Calculated properties

| Formula | Symmetry | expt. | Theory | Remark | Result |
|---|---|---|---|---|---|
| Mo3WIr2Cu2 | C222 | - | DFT-PBEsol | - | polycrystalline longitudinal sound velocity 5.189 km s⁻¹; v_t (polycrystal) 2.354 km s⁻¹; Debye temperature from elastic wave velocities 327.6 K |
| rhombohedral Ga₂CO | R3̄m | - | r2SCAN+rVV10 | - | V/N 10.9 A^3/atom |
| orthorhombic magnesium orthogermanate (Mg₂GeO₄) | Imma | Mg2GeO4 (olivine, Pnma): density 4.018 g/cm³ (298 K) | DFT-HSE06 | - | lattice parameter along the a axis 5.818 Å; b lattice parameter 11.76 Å; lattice parameter c 8.390 Å; density ρ 4.287 g/cm^3; average distance from each atom to its closest neighbor 1.860 Å; shortest Mg–neighbor distance in the first coordination shell 2.037 Å |
| Fe2InPb | Imm2 | - | PET-OMat-S (machine-learned potential) | - | v_t (polycrystal) 1.927 km s⁻¹; Debye temperature from elastic wave velocities 240.2 K |
| Ac2O3 | P-3m1 | volume 18.16 Å³/atom (diffraction) | PET-OMat-S+D3(BJ) (machine-learned potential) | - | V/N 17.3 A^3/atom |
| hexagonal SrAuBi | P6₃/mmc | volume 28.80 Å³/atom (diffraction) | DFT (LDA) | - | V/N 27.9 A^3/atom |
| monoclinic FrCs₂I₃Cl₆ | C2/m | - | DFT-HSE06 | - | calculated band gap E_g 3.55 eV |
| NaBeSb | P-6m2 | NaBeSb (P63/mmc): volume 23.10 Å³/atom (diffraction) | PET-OMAD-S (machine-learned potential) | - | V/N 23.0 A^3/atom |
| CdHgTe2 | R3m | - | vdW-DF2 | - | lowest optical phonon frequency at Γ (imaginary shown as negative) 15.32 cm^-1 |
| cubic niobium monoxide (NbO) | Pm3̄m | band gap 0 eV (NaCl type, a metal, no gap) | DFT-PBEsol | - | calculated band gap E_g 0.00 eV |
| rhombohedral ordered Hg₀.₂Zn₀.₈S₀.₂Se₀.₈ | R3m | - | DFT-PBEsol | doubtful: the gap is so narrow that the bands may be inverted | hole effective mass (harmonic mean over directions) 0.138 mₑ |
| tetragonal Pd₂Au₂Zn | I4/mmm | - | PET-OMAD-S (machine-learned potential) | - | single-crystal elastic constant C44 68.22 GPa; Poisson's ratio (Voigt–Reuss–Hill average) 0.379; polycrystalline longitudinal sound velocity 3.910 km s⁻¹; v_t (polycrystal) 1.728 km s⁻¹; Debye temperature from elastic wave velocities 234.7 K |